First-principles data

Within PBEsol+DMFT, Pd2Co3Ni2 [R3m] (-3% biaxial strain in the (11-20) plane) is found to have a maximum dynamically screened moment of a d shell in the paramagnetic state of 1.347 μ_B, a largest equal-time local magnetic moment of any d shell of 1.795 μ_B and a quasiparticle mass enhancement factor m*/m_b of 3.077.
Within r2SCAN meta-GGA, NiAs-type niobium(II) sulfide (-2.25% uniaxial strain along [11-20]) is found to have an electronic density of states near the Fermi level (within about 0.2 eV) of 0.650 states/eV per atom, a Fermi velocity averaged over the Fermi surface of 5.404 10⁵ m/s, an energy relative to the unstrained structure of 3.819 meV/atom and an applied uniaxial stress (σ > 0 for tension) of -3.653 GPa.
SnPbSeTe [P4/nmm, no. 129] (-1.5% biaxial strain in the (001) plane) was studied in TASK, where its median optical transition energy equals 2.152 eV.
Cd4ScAlO7 [P6_3/mmc, no. 194] was studied in SevenNet-0 (machine-learned potential) (remark: without LO-TO splitting), where its top zone-centre optical mode equals 602 cm^-1.
Within GGA-PBEsol, Hf4MnRu [Pmmn, no. 59] is found to have a calculated E_g of 0.0 eV.
Within DFT-LDA, ordered Cs0.5K1.5S [Ibam, no. 72] (remark: doubtful: it includes the strain energy of another functional's geometry) is found to have a ΔE relative to the P-4m2 configuration of -12.13 meV/atom.
Within r2SCAN meta-GGA, Ni6IrPt [P4/mmm] (on the lattice of Rh6IrPt) is found to have a net magnetic moment μ of 0.8 μB per atom.
Within HSE06 hybrid DFT, MgScS2 [R-3m] is found to have a stiffness matrix element C13 of 56.95 GPa, a stiffness matrix element C33 of 159.7 GPa, a stiffness matrix element C44 of 66.48 GPa, a ν_H of 0.235, a longitudinal wave velocity of the polycrystalline aggregate of 7.340 km/s and an aggregate shear-wave velocity V_S of 4.320 km/s.
Li2CrBr4 [C2/m, no. 12] was studied in HSE06 hybrid DFT, where its unit-cell edge length a equals 7.950 Å, its b-axis length equals 10.72 Å, its c lattice constant equals 3.969 Å, its mass density equals 3.792 g/cc, its average nearest-neighbor distance equals 2.593 Å and its angle β between the conventional lattice vectors a and c equals 93.68 deg.
Ge6SnSi3C6 [Pm, no. 6] was studied in rSCAN, where its electron band mass equals 0.31 m_e.
Within GGA-PBEsol, UNi2P2 [P4/nmm] is found to have a stiffness matrix element C44 of 52.11 GPa, a largest single-site spin moment (m_max) of 1.679 μ_B, a ν_H of 0.370, a longitudinal wave velocity of the polycrystalline aggregate of 5.072 km/s, an aggregate shear-wave velocity V_S of 2.307 km/s and a Debye temperature Θ_D from the average sound velocity of 322.7 K.
Within GGA-PBEsol, D022 TaPd3 [I4/mmm, no. 139] (+1% biaxial strain in the (110) plane) is found to have a volume per atom of 15 Å^3/atom. Measurements on unstrained TaPd3 (I4/mmm) find a volume of 15.01 Å³/atom (diffraction).
Ca3In2O6 [I4/mmm, no. 139] was studied in RS-DDH, where its calculated E_g equals 3.1 eV.
α-perfluoromethane (at 2 GPa) was studied in HSE06+D3 (remark: doubtful: the pseudopotential, basis or grid may have caused an error), where its calculated E_g equals 12.3 eV.
HfCdGa2 [P4/mmm, no. 123] (on the lattice of HfZnGa2) was studied in r2SCAN meta-GGA, where its Debye temperature Θ_D from the average sound velocity equals 351.3 K.
Within GGA-PBEsol, Ti5WRu4 [P4/mmm, no. 123] is found to have a bulk modulus K of 228 GPa.